DFT results

Compound & Space group & Method & Bulk modulus B_0 [GPa] & observed \\
\hline
Pd₅Au₆Zn & Cmmm & r2SCAN & 164 & - \\
ZnGa₂Te₄ & I-42m & r2SCAN+rVV10 & 39 & ZnGa2Te4 (alloy, I-42m): bulk modulus = 39.8 GPa (295 K, diamond-anvil X-ray diffraction to 12.1 GPa) \\
Ca3Mg2Cu4 & C2/m & r2SCAN & 45 & - \\
cotunnite-type PbF₂ & - & r2SCAN & 52 & bulk modulus = 72 GPa (cotunnite (alpha), powder, 300 K, x-ray diffraction in diamond anvil cell) \\
CrHfN₂ & I4₁/amd & r2SCAN & 237 & - \\
GaAl3N4 & Cm & r2SCAN & 208 & - \\
CsSmP4O12 & P21/c & r2SCAN & 60 & - \\
Ca₂MgZn₁₆ & R3m & r2SCAN & 76 & - \\
Ba2CaYCo8O14 & P1 & r2SCAN+U & 114 & - \\
Sr₃Zn₂Ge₄ & C2/m & r2SCAN & 52 & - \\
VAgAl & P4/nmm & r2SCAN & 132 & - \\
Fe₆CoIr & P4/mmm & r2SCAN & 210 & - \\